W2P3 (space group P-6m2) / LAK / computed bandgap energy: 0.00 eV
Ge₃Si₆C (space group Cm, #8), +3% [001] uniaxial strain, lateral dimensions fixed / MACE-MPA-0 (machine-learned potential) / strain energy Es: 7.848 meV per atom / uniaxial stress (tension positive): 4.263 GPa
VIrSb (space group F-43m), at 2.5 GPa / DFT (PBEsol) / computed bandgap energy: 0.00 eV
trititanium aluminide (Ti₃Al) (space group Fmmm, #69) / DFT (LDA) / volume per atom: 15.6 Å³/atom; vs experiment: Ti3Al (P63/mmc): volume 16.72 Å³/atom (300 K, diffraction)
Si3CN4 (space group Pm) / DFT (PBEsol) / electron effective mass m*: 0.51 m₀
TiZrCu2 (space group P4mm), on the lattice of HfZrCu2 / DFT (r2SCAN) (remark: without LO-TO splitting) / maximum zone-center phonon frequency (no LO-TO splitting): 241 1/cm
MoZn₃O₆ (space group R-3, #148) / DFT (PBEsol) / electron effective mass m*: 0.90 m₀
rock-salt lanthanum mononitride / DFT (r2SCAN) / volume per atom: 18.6 Å³/atom; vs experiment: volume 18.62 Å³/atom (diffraction)
Al₃Ga₂P₄As (space group Imm2, #44), under 8 GPa / DFT (r2SCAN) / computed minimum direct band gap: 1.762 eV
Ni₄Pt₄FeMn (space group P2/m, #10) / PBEsol+SOC (remark: not the ground state; doubtful: it includes the strain energy of another functional's geometry) / energy of mixing ΔE_mix (reference states: FePt₂Ni₂ and MnPt₂Ni₂, both in space group R-3m): 4.075 meV per atom
AlGa₂In₃P₆ (space group Pmm2, #25) / PET-OMat-S (machine-learned potential) / B0: 67 GPa
BeCd₃S₂Te₂ (space group P3m1, #156), under 6 GPa / hybrid DFT (HSE06) / volume per atom: 24.5 Å³/atom
pyrochlore lutetium dititanate, (001)-plane biaxial strain: +1%, cell clamped out of plane / OFR2 / computed bandgap energy: 2.71 eV
SiH3I (space group Pmn21) / DD-r2SCANH / computed bandgap energy: 6.56 eV
Ta6NiPt3 (space group Amm2) / EAM (force field) / B0: 176 GPa
PtZr₂S₃Se₃ (space group P3m1, #156) / r2SCAN+D3(BJ) / electron effective mass m*: 0.61 m₀
WZrS₃Se (space group P3m1, #156) / rVV10 / min. optical phonon freq. at Γ (imag. as negative): 31.00 1/cm
Al₇P₂As₃Sb₂ (space group R3m, #160) / DFT (PBEsol) / harmonic average of the effective mass of holes over crystal directions: 0.272 m₀ / Hill-averaged shear modulus GH: 36.97 GPa / polycrystalline Young's modulus (Hill): 93.99 GPa / elastic modulus C11: 124.0 GPa / elastic modulus C12: 42.92 GPa
gallium monoarsenide (GaAs) (space group P4₂/mnm, #136), biaxially strained by +2.4% in the (001) plane / GW (G0W0@HSE06) / computed minimum direct band gap: 1.363 eV; vs experiment: unstrained GaAs (cubic, F-43m): band gap 1.42 eV (direct)
Ga3B4P7 (space group I-4m2), at 6 GPa / DFT (PBEsol) (remark: doubtful: the gap is so narrow that the bands may be crossed or inverted) / computed minimum direct band gap: 0.142 eV
SrMoIr (space group P4/nmm) / DFT (PBEsol) / computed bandgap energy: 0.00 eV
tetradymite-type Sb₂SeTe₂ / r2SCAN+D3(BJ) / unit cell dimension a: 4.196 angstrom / unit cell dimension c: 30.38 angstrom / crystallographic density Dx: 6.214 g/cm3 / mean NN distance: 2.982 angstrom / shortest bond length from Sb to its first coordination sphere: 2.976 angstrom / first-shell Sb bond distance (max.): 3.007 angstrom; vs experiment: a = 4.188, c = 29.937 Å (302 K, diffraction)
Nb₃AsP₂ (space group P-6m2, #187) / mBEEF / volume per atom: 16.1 Å³/atom
monoclinic RbCN / DFT (PBEsol) / B0: 10 GPa